OsIr (P3̄m1) / DFT-r2SCAN / bulk modulus: 398 GPa
Fe₃AlSi₅ (Cmm2) / DFT-r2SCAN / bulk modulus: 186 GPa
Y₂HfTa₂Ge₄ (P2₁) / DFT-r2SCAN / bulk modulus: 134 GPa
α-PbO2-type germanium oxide / r2SCAN+rVV10 / bulk modulus: 269 GPa; vs measured: bulk modulus = 256 GPa (powder, diamond-anvil X-ray diffraction)
Ca₂Hg₂N (R3̄m) / r2SCAN+rVV10 / bulk modulus: 49 GPa
CaTiTeO₆ (P2₁/c) / DFT-r2SCAN / bulk modulus: 116 GPa
Ir₂Si₃Se₃ (R3̄) / r2SCAN+rVV10 / bulk modulus: 136 GPa
ZrGa₃ (Pm3̄m) / DFT-r2SCAN / bulk modulus: 104 GPa
NaNbTe₂ (P2₁/m) / r2SCAN+rVV10 / bulk modulus: 50 GPa
ordered Sn₀.₅Si₀.₅I₄ (P2₁3) / r2SCAN+rVV10 / bulk modulus: 8 GPa
Ba₂Sc₆Te₉ (P6̄2m) / DFT-r2SCAN / bulk modulus: 42 GPa
Mg₃Ni₃Al₂ (P4/mmm) / DFT-r2SCAN / bulk modulus: 85 GPa
FePd₅ (Cmmm) / DFT-r2SCAN / bulk modulus: 185 GPa
CePO4 (P21/c) / r2SCAN+U / bulk modulus: 119 GPa; vs measured: bulk modulus = 121 GPa (polycrystal)
Sr4AgTa3O12 (P21/c) / DFT-r2SCAN / bulk modulus: 146 GPa
barium yttrium oxide (Pmmn) / r2SCAN+rVV10 / bulk modulus: 94 GPa
CsRbSi₄O₉ (P6₃) / DFT-r2SCAN / bulk modulus: 100 GPa
Pt₃Cd (Pm3̄m) / DFT-r2SCAN / bulk modulus: 211 GPa
MgZn3Te4 (I-42m) / r2SCAN+rVV10 / bulk modulus: 48 GPa
VNi₄Cu₂Pb (I4̄m2) / DFT-r2SCAN / bulk modulus: 99 GPa
Sr11Sb4Te5 (Cc) / r2SCAN+rVV10 / bulk modulus: 34 GPa
MgPt₂Ru₂IrO₁₂ (Cmmm) / DFT-r2SCAN / bulk modulus: 239 GPa
BiZn₈Co₁₅S₃₂ (R3̄m) / DFT-r2SCAN / bulk modulus: 109 GPa
IrPdSn₂ (P3̄m1) / r2SCAN+rVV10 / bulk modulus: 143 GPa